NbTiCN [Cm] was studied in DFT (r2SCAN), where its enthalpy of formation equals -1.27 eV per atom. Zn3Mg4O7 [R3m] was studied in rigid-ion Morse (force field), where its bulk modulus K equals 177 GPa. Within PW91, CdPb4Se3Te2 [Cm] (remark: doubtful: it includes the strain energy of another functional's geometry) is found to have an enthalpy of formation of -0.48 eV per atom. Within PET-OMat-S (machine-learned potential), Ga2AgTi [P4/mmm] is found to have a stiffness matrix element C44 of 51.07 GPa, a ν_VRH of 0.294, a speed of sound (longitudinal, polycrystalline) of 4.739 km/s, an aggregate shear-wave velocity VS of 2.560 km/s and a θD^el of 335.1 K. altaite (lead telluride) ((001) in-plane biaxial strain of -0.5%) was studied in GFN1-xTB (tight binding), where its average volume per atom equals 29.9 A^3/atom. Experiment gives unstrained PbTe (Fm-3m) a volume of 33.60 Å³/atom (diffraction). Within DFT (PBE), MnCrO4 [Cmmm] (uniaxial strain ∥ [100]: -2.25%) is found to have a DOS within ~0.2 eV of EF of 0.299 states/eV per atom, a spin polarization P close to the Fermi level of -71.36 %, a maximum site-projected spin moment of 2.179 μB, an energy difference ΔE with respect to the unstrained lattice of 6.815 meV/atom and a stress along the uniaxial loading direction (positive for tension) of -10.37 GPa. otavite (cadmium carbonate) [R-3c] ((10-10) plane strained biaxially by -3.6%, remaining dimensions unchanged) was studied in PBE+D3, where its energy difference ΔE with respect to the unstrained lattice equals 22.77 meV/atom and its average in-plane stress (tensile positive) equals -9.404 GPa. Within rVV10, WTaSe4 [P-6m2] is found to have a lowest ω_opt(Γ) (< 0 if imaginary) of 18.67 cm-1. Within PBE+D3(BJ), W3SnSe5Te3 [Pm] (-4.5% uniaxial strain along [010]) is found to have a longest center-to-vertex distance in the W coordination polyhedron of 2.775 Å and an average strain perpendicular to the loading direction of 0.927 %. Within DFT (PBEsol), AlCo2Nb [P4/mmm] is found to have a DOS within ~0.2 eV of EF of 0.736 states/eV per atom and a mean magnitude of the group velocity on the Fermi surface of 3.840 10⁵ m/s. Ag2SiTe3 [Cc] (cell parameters taken from Ag2GeTe3) was studied in DFT (PBEsol), where its calculated Eg (direct) equals 0.202 eV. Within hybrid DFT (HSE06), a sheet of Sn6MgZnO8 (+1% biaxial strain in its plane) (remark: doubtful) is found to have an ionization potential (IP) of 5.41 eV. PdNi7 [Fm-3m] was studied in EAM (force field), where its speed of sound (longitudinal, polycrystalline) equals 5.442 km/s, its aggregate shear-wave velocity VS equals 2.841 km/s and its θD^el equals 419.5 K. Al3Ga4P7 [R3m] (ordered R3m structure with 14% unlike-atom pairs) was studied in GFN1-xTB (tight binding), where its average volume per atom equals 22.0 A^3/atom. PtPd2Co [Cm] (cell parameters taken from CoPd2Ni) was studied in revPBE, where its DOS within ~0.2 eV of EF equals 1.013 states/eV per atom, its mean magnitude of the group velocity on the Fermi surface equals 3.161 10⁵ m/s, its spin polarization P close to the Fermi level equals -53.28 % and its maximum site-projected spin moment equals 2.044 μB. Within DFT (PBE), VTaO5 [C2/m] ((001) in-plane biaxial strain of +2%) is found to have an energy difference ΔE with respect to the unstrained lattice of 6.744 meV/atom and an average in-plane stress (tensile positive) of 3.497 GPa. Ge3Si3N8 [Pm] (uniaxial strain ∥ [001]: +1%) was studied in DFT (PBEsol), where its electron effective mass m* equals 0.37 m₀. MoW2NbS8 [P-6m2] was studied in rVV10 (remark: doubtful), where its DOS within ~0.4 eV of EF equals 0.188 states/eV per atom. ZrSiC2 [P63mc] was studied in MACE-MPA-0 (machine-learned potential), where its enthalpy of formation equals 0.15 eV per atom. Within DFT (r2SCAN), NbS2Cl2 [C2/m] (-3.6% uniaxial strain along [001]) is found to have a hole conductivity effective mass (directional harmonic mean) of 1.942 m₀. Within TPSS, Mg2Sn2HfO8 [C2/m] (remark: doubtful: it includes the strain energy of another functional's geometry) is found to have an enthalpy of formation of -2.37 eV per atom. Within DFT-LDA, AlInNSb [R3m] ((0001) in-plane biaxial strain of -1%) is found to have a calculated Eg of 0.00 eV. Hg2SSe [P3m1] ((0001) in-plane biaxial strain of +2.4%) was studied in Stillinger-Weber (force field), where its energy difference ΔE with respect to the unstrained lattice equals 9.131 meV/atom and its average in-plane stress (tensile positive) equals 2.253 GPa. Within DFT (PBEsol), Sb3InO4Se2 [Amm2] (pressure: 8 GPa) is found to have a longest center-to-vertex distance in the O coordination polyhedron of 2.591 Å and a volume change of -8.136 %.